DFT results

Compound; Symmetry; Case; Theory; Remark; Result; experimental value
Pd6Au5Ag; P2/m; -; GGA-PBEsol; without LO-TO splitting; highest Γ-point phonon frequency 198 cm⁻¹; -
FeBiO3; No. 160; -; GGA-PBEsol; doubtful; V/N 11.8 Å³ per atom; FeBiO3 (R3c): volume = 12.46 Å³/atom (298 K, diffraction)
Mg2B3; C2/m; on the lattice of Mg2C3; GGA-PBEsol; doubtful: a control may not isolate what it is meant to, or may not be quite as described; DOS near EF (about ±0.2 eV) 0.221 states/eV per atom; -
As2Se3; No. 12; under uniaxial strain of +2% in the [010] direction; rev-vdW-DF2; -; V/N 24.1 Å³ per atom; unstrained As2Se3 (C2/m): volume = 23.13 Å³/atom (diffraction)
Ta2CrOs; P4/mmm; -; PET-OMat-S (machine-learned potential); without LO-TO splitting; highest Γ-point phonon frequency 272 cm⁻¹; -
Sr2NiCuP2; P-6m2; -; PET-OMat-S (machine-learned potential); -; "Voigt–Reuss–Hill shear modulus 44.46 GPa; aggregate Young's modulus Y (VRH) 109.7 GPa; C11 148.3 GPa; C12 43.76 GPa; C13 34.78 GPa; C33 104.9 GPa"; -
NiFe2B2; No. 127; -; r²SCAN; doubtful; lowest optical phonon frequency at Γ (imaginary shown as negative) 174.4 cm⁻¹; -
In3Zn5La2; No. 115; -; r²SCAN; -; "ρ_calc 7.128 g/cm³; average nearest-neighbor distance ⟨dNN⟩ 2.764 Å; unit-cell parameter a 4.482 Å; length of lattice vector c 11.01 Å; average first-shell bond length around the In site 2.802 Å"; -
C7H5F2NO; No. 4; under 6 GPa pressure; rVV10; -; computed bandgap energy 3.13 eV; -
RhHfLiGe; No. 216; -; WC; -; "Voigt–Reuss–Hill shear modulus 68.72 GPa; aggregate Young's modulus Y (VRH) 179.0 GPa; C11 201.6 GPa; C12 125.8 GPa; C44 102.4 GPa"; -
Pb2ScNbO6; C2/m; -; LDA; doubtful: it includes the strain energy of another functional's geometry; ΔEf -2.62 eV atom⁻¹; -
Re3Si; No. 225; -; HISS; -; V/N 13.7 Å³ per atom; -